CsCl-type AgMg by r²SCAN => volume 18.0 Å³ per atom [observed: volume 18.00 Å³/atom (diffraction)]
cubic Fe (iron) (space group Fm-3m) by r²SCAN (remark: doubtful) => volume 10.1 Å³ per atom [observed: Fe (Im-3m): volume 11.73 Å³/atom (diffraction)]
9R-ZnS (space group R3m) by GGA-PBEsol => volume 19.2 Å³ per atom [observed: ZnS (16-layer polytype, P63mc): volume 19.78 Å³/atom (diffraction)]
monoclinic W₂TaHf₂C₅ (space group C2/m) by PET-OMat-S (machine-learned potential) => volume 11.4 Å³ per atom
tetragonal AuAg (space group P4/mmm) by GGA-PBEsol => volume 16.7 Å³ per atom
rock-salt lithium bromide by SCAN => volume 20.6 Å³ per atom [observed: volume 20.81 Å³/atom (diffraction)]
trigonal Ru₉Nb₂Ta (space group P-3m1) by SevenNet-0 (machine-learned potential) => volume 14.9 Å³ per atom
CdAsP (space group I212121) by LDA => volume 22.4 Å³ per atom